{"formula": "C1 Cs1 F1 O3 Sr1", "sg": "P6̄m2", "xc": "GLLB-SC", "calculated band gap [eV]": 8.79}
{"formula": "Hf1 N8 Si5", "sg": "I4̄", "case": "+1% (001) biaxial strain", "xc": "GW (G₀W₀@HSE06)", "calculated band gap [eV]": 5.17}
{"formula": "K1 O1", "sg": "Cmce", "case": "uniaxial [100] strain of -1.5%", "xc": "mBJ", "remark": "doubtful: the pseudopotential, basis or grid may have caused an error", "calculated band gap [eV]": 5.82}
{"formula": "K2NiF4-type Ca₂GeO₄", "sg": "I4/mmm", "case": "+1.5% (100) biaxial strain", "xc": "TASK", "calculated band gap [eV]": 4.77}
{"formula": "C₇H₈Cl₂O₄", "sg": "C2", "xc": "HSE06+D3", "calculated band gap [eV]": 5.33}
{"formula": "Ba2 C2 Cl1", "sg": "C2/c", "xc": "DFT-PBEsol", "calculated band gap [eV]": 0.00}
{"formula": "C₃₀H₁₂O₄", "sg": "P1̄", "case": "under 6 GPa", "xc": "r2SCAN+D3(BJ)", "calculated band gap [eV]": 1.17, "measured": "C30H12O4 (P-1): optical gap 2.2 eV (film, UV-vis absorption onset)"}
{"formula": "N3 W2", "sg": "P6₃/mmc", "case": "under 4.5 GPa", "xc": "HSE03", "calculated band gap [eV]": 0.00}
{"formula": "Ag1 Au1 Mo16", "sg": "C2/m", "case": "uniaxial [100] strain of -1.6%", "xc": "HSE12", "calculated band gap [eV]": 0.00}
{"formula": "scheelite-type ScVO4", "sg": "I41/a", "case": "+0.5% biaxial strain in the (001) plane", "xc": "DFT (r2SCAN)", "calculated band gap [eV]": 2.72, "measured": "unstrained ScVO4 (I41/amd): optical gap 3.49 eV (77 K, lowest band of the luminescence excitation spectrum)"}
{"formula": "β-USi₂", "case": "+2% (101̄0) biaxial strain", "xc": "DFT (r2SCAN)", "calculated band gap [eV]": 0.00}
{"formula": "Rh2CoNiAl4", "sg": "R-3m", "xc": "hybrid DFT (HSE06)", "calculated band gap [eV]": 0.00}
{"formula": "Nb2 Ta6 Ti1", "sg": "P3̄m1", "xc": "hybrid DFT (HSE06)", "calculated band gap [eV]": 0.00}
{"formula": "RuAg2O2F4", "sg": "C2/m", "xc": "hybrid DFT (HSE06)", "calculated band gap [eV]": 1.97}
{"formula": "Sr3Mg2Ag2Bi4", "sg": "P-3m1", "case": "+2.4% biaxial strain in the (0001) plane, other dimensions held", "xc": "hybrid DFT (HSE06)", "calculated band gap [eV]": 0.00}
{"formula": "MgCoIrSn", "sg": "F-43m", "case": "+3% biaxial strain in the (110) plane", "xc": "WC", "calculated band gap [eV]": 0.00}
{"formula": "Cl1 Li6 P1 S5", "sg": "F4̄3m", "xc": "hybrid DFT (HSE06)", "calculated band gap [eV]": 3.54, "measured": "band gap 3.88 eV (powder, UV-vis diffuse reflectance)"}
{"formula": "Al2 C6 Cl10 N2 S4", "sg": "P1̄", "case": "under 4.5 GPa", "xc": "rVV10", "calculated band gap [eV]": 0.85}
{"formula": "Bi1 P1 S1 Sr4", "sg": "I4mm", "case": "under 2 GPa", "xc": "DFT (r2SCAN)", "calculated band gap [eV]": 1.07}
{"formula": "Ga2 Mg2 S2 Se3", "sg": "P3̄m1", "xc": "optPBE-vdW", "calculated band gap [eV]": 0.51}
{"formula": "Mn1 O6 Pb1 W1", "sg": "P312", "case": "90-degree spiral spin configuration", "xc": "AM05", "calculated band gap [eV]": 1.22}
{"formula": "S8 Ta1 W1 Zr2", "sg": "P3m1", "xc": "r2SCAN-L", "calculated band gap [eV]": 0.00}
{"formula": "Cd2 Se3 Te2 Zn3", "sg": "R3m", "xc": "evGW@r2SCAN", "calculated band gap [eV]": 1.17}
{"formula": "In2 O7 Si2", "sg": "P2₁/m", "case": "uniaxial [100] strain of -0.75%", "xc": "hybrid DFT (HSE06)", "calculated band gap [eV]": 4.16}